DFT results

DFT (r2SCAN) gives B32 LiIn an atomic volume of 19.8 Å³ per atom. In the lab, it shows a volume of 19.53 Å³/atom (diffraction).
MACE-MPA-0 (machine-learned potential) predicts that 2H-BaMnO3 in P63/mmc (-1.5% biaxial strain in the (0001) plane) has an atomic volume of 14.1 Å³ per atom. As measured, unstrained BaMnO3 (P63/mmc) has a volume of 13.54 Å³/atom (diffraction).
PET-OMat-S (machine-learned potential) gives Fe5Ni3 in C2 (-3% uniaxial strain along [010]) an atomic volume of 11.3 Å³ per atom.
MACE-MPA-0 (machine-learned potential) gives ordered W0.25Mo0.75 in P4/mmm an atomic volume of 15.8 Å³ per atom.